First-principles data

Formula; Symmetry; Case; Theory; Remark; V/N [Å³ per atom]; measured
In5N4As; R3m; -; r2SCAN; -; 18; -
Ta-Co compound Ta8Co; I4/mmm; -; r2SCAN; -; 17; -
Ag-Cu compound Ag2Cu5; C2/c; -; r2SCAN; -; 13; -
Mg2La2Sb2N; I4/mmm; -; r2SCAN; -; 24; -
tantalum ruthenium silicide (Ta2RuSi2); P4/mbm; -; TM; -; 15; -
thallium copper selenide (TlCu3Se2); C2/m; -; PBEsol; -; 19; -
cadmium aluminum telluride (CdAl2Te4); P-42m; -; LDA; -; 31; -
ordered Rb1.5K0.5CuSb; Pm; -1.2% uniaxial strain along [100]; r2SCAN; -; 35; -
chromium iridium cobalt silicide (Cr4IrCoSi2); P-4m2; -; r2SCAN; doubtful; 12; -
Ba2Mg2SiGe; Pmc21; -; PBEsol; -; 27; -
Ag-Cu compound Ag2Cu7; P-31m; -; r²SCAN+rVV10; -; 13; -
thoreaulite (Ta2SnO6); -; -2% uniaxial strain along [010]; r²SCAN+D3(BJ)-ATM; -; 13; unstrained Ta2SnO6 (Cc): volume = 12.85 Å³/atom (diffraction)
barium hafnium lead oxide (BaHfPb2O6); F-43m; -; HSE06; -; 15; -
In2Si2O7; C2/m; +1% uniaxial strain along [001]; MACE-MPA-0 (machine-learned potential); -; 12; unstrained In2Si2O7 (C2/m): volume = 11.89 Å³/atom (300 K, diffraction)
lutetium copper oxide (LuCuO2); R-3m; -0.8% uniaxial strain along [1-100]; PBEsol; -; 14; -
C5H5BrClN; Pca21; -; HSE06+D3(BJ); -; 12; volume = 12.89 Å³/atom (297 K, diffraction)